Calculated properties

DD-r2SCANH with spin-orbit coupling run on CdInAsS [R3m, no. 160] finished: calculated E_gap = 1.0 eV
HSE06 run on NiHfF6 [Fm-3m, no. 225] finished: calculated E_gap = 6.7 eV
HSE06 run on digallium pentatelluride (Ga2Te5) [I4/m, no. 87] finished: calculated E_gap = 1.5 eV [experiment: Ga2Te5 (I4/m): smallest direct gap = 1.36 eV (film, optical absorption corrected for scattering)]
r2SCAN+rVV10 run on La3HfBi5 [P63/mcm, no. 193] finished: calculated E_gap = 0.0 eV
r²SCAN run on Pr3NiGa [Pmc21, no. 26] (remark: 4f levels left out) finished: calculated E_gap = 0.0 eV
GW (G0W0 from r2SCAN) run on Tb4O4S3 [Amm2, no. 38], start: r²SCAN (remark: 4f levels left out) finished: calculated E_gap = 3.8 eV
HSE06 run on Tl2BiSbTe4 [P2/m] finished: calculated E_gap = 0.5 eV
DD-RSH-CAM with spin-orbit coupling run on AsS2 [C2/m, no. 12] finished: calculated E_gap = 1.6 eV
HSE06 run on Tb(SH)S [P21/m, no. 11] (remark: 4f levels left out) finished: calculated E_gap = 3.0 eV
HSE06 run on AuGeAs [C2, no. 5] finished: calculated E_gap = 0.5 eV
HSE06 run on Eu2GeS4 [P21] finished: calculated E_gap = 2.0 eV
r2SCAN+rVV10 run on CdIn2GeSb4 [I-42m, no. 121] finished: calculated E_gap = 0.0 eV
HSE06 run on ordered Sc0.25Ga0.75N [Cm, no. 8] finished: calculated E_gap = 3.4 eV
r2SCAN+U run on PdV2O6 [P42/mnm, no. 136] finished: calculated E_gap = 0.5 eV
DD-r2SCANH with spin-orbit coupling run on NaBiO2 [C2/c, no. 15] finished: calculated E_gap = 2.7 eV
HSE06 run on Ag2InBSe4 [I-4, no. 82] finished: calculated E_gap = 1.6 eV
HSE06 run on Sr2YOsO6 [P21/c] finished: calculated E_gap = 2.2 eV
HSE06 run on Mg2GaSbO6 [R3, no. 146] finished: calculated E_gap = 4.5 eV
GW (G0W0 from r2SCAN) run on delta-aluminum oxide hydroxide [Pmn21, no. 31] finished: calculated E_gap = 9.4 eV
HSE06 run on CaBr4 [P-1, no. 2] finished: calculated E_gap = 3.0 eV
HSE06 run on CaMg2Sb2 [P-3m1] finished: calculated E_gap = 1.4 eV
HSE06 run on Zn3SeS2 [P3m1, no. 156] finished: calculated E_gap = 2.6 eV
B3LYP run on Ti2SnO6 [P-31m, no. 162] finished: calculated E_gap = 3.7 eV
HSE06 run on PbTi2O5 [Pmmn, no. 59] finished: calculated E_gap = 3.8 eV